Heusler MnCu2In | AM05 | magnetization M: 0.9 μB per atom; vs observed: saturation moment per atom 1 μB (moment per Mn)
Hf2TiIrO8 in Cmm2 | HISS | magnetization M: 0.1 μB per atom
Zr3VTe8 in R-3m | DFT (r2SCAN) (remark: doubtful: the cells may be in different spin or electronic states, so their differences needn't come from the stated change) | magnetization M: 0.1 μB per atom
hcp cobalt(0001) slab in P6_3/mmc, 6.0 Å film | DFT (LDA) | magnetization M: 1.6 μB per atom
Co3Ni2Al5, film, in (101) orientation,, about 11 Å thick ({510} on the underlying cubic axes), with In for the outermost Al | DFT (r2SCAN) | magnetization M: 0.3 μB per atom
MgIr2Sn2, film, in (10-10) orientation,, about 12 Å thick (on the ordered crystal's own axes), with Co for the outermost Ir | hybrid DFT (HSE06) | magnetization M: 0.3 μB per atom
Np2Ni2In(100) slab in P4/mbm, 3.5 Å film | LDA+SOC (remark: not the ground state) | magnetization M: 1.5 μB per atom
HoSI in Pmmn | DFT (LDA) | magnetization M: 1.3 μB per atom
LuSc5IrO12 in P1 | mBEEF | magnetization M: 0.2 μB per atom
Fe4IrAl5 in P4/mmm | DFT-PBEsol | magnetization M: 0.3 μB per atom
HfFeIrGa in F-43m, (110) surface, 6.5 Å film | DFT-PBEsol | magnetization M: 0.4 μB per atom
MnFe3Co2(100) slab in Cmmm, 7.9 Å film | vdW-DF-cx | magnetization M: 2.4 μB per atom
Cs2NaTiBr6, film, in (110) orientation,, about 8 Å thick, with I for the outermost Br | hybrid DFT (HSE06) | magnetization M: 0.1 μB per atom
Co3PtPd2 in C2/m, (100) surface, 10.9 Å film | DFT-PBEsol | magnetization M: 1.1 μB per atom
CoAg2Cu3(11-20) slab in P-3m1, 8.0 Å film | WC | magnetization M: 0.3 μB per atom
NdSF in P4/nmm, (100) surface, 3.9 Å film | HSE12 | magnetization M: 1.0 μB per atom
MnZnF4(010) slab in P2_1/c, 4.8 Å film | DFT (r2SCAN) (remark: not the ground state) | magnetization M: 0.8 μB per atom
Co8Sn in I4/mmm | DFT (r2SCAN) | magnetization M: 1.6 μB per atom
Zr3RuFe2(101) slab in P4/mmm, 6.0 Å film | hybrid DFT (HSE06) | magnetization M: 0.5 μB per atom
ZrTi4Co(110) slab in P4/mmm, 4.2 Å film | DFT-PBEsol | magnetization M: 0.0 μB per atom
In2MnMoO6 in R3 | OFR2 | magnetization M: 0.7 μB per atom
orthorhombic MnCoGe(010) slab, 5.6 Å film | DFT-PBEsol | magnetization M: 1.4 μB per atom
Ca2FeO3Br in P4/nmm, 2D sheet, 1 layer | r2SCAN+D3(BJ) (remark: not the ground state) | magnetization M: 0.7 μB per atom
MnSbTe in P3m1, 2D sheet, 1 layer | DFT (LDA) | magnetization M: 0.9 μB per atom
VMnAl2(110) slab in F-43m, 12.4 Å film | HLE16 | magnetization M: 1.9 μB per atom
TiIr2RhAl4(11-20) slab in R-3m, 8.5 Å film | hybrid DFT (HSE06) (remark: not the ground state) | magnetization M: 0.0 μB per atom
ZrFe4Ge2 in P4_2/mnm | hybrid DFT (HSE06) | magnetization M: 1.6 μB per atom
Co2VSiGe in Cmcm | HISS (remark: doubtful: the cells may be in different spin or electronic states, so their differences needn't come from the stated change) | magnetization M: 0.6 μB per atom
hexagonal cesium vanadium trichloride(11-20) slab, 14.4 Å film | HSEsol (remark: not the ground state) | magnetization M: 0.6 μB per atom
Hf2CrIr in P4/mmm | optPBE-vdW | magnetization M: 0.2 μB per atom
VCo5(100) slab in Cmmm, 8.7 Å film | DFT (r2SCAN) (remark: doubtful) | magnetization M: 1.0 μB per atom
MnRh3Pt(010) slab in P2_1/m, 5.7 Å film | DFT-PBEsol (remark: not the ground state) | magnetization M: 0.6 μB per atom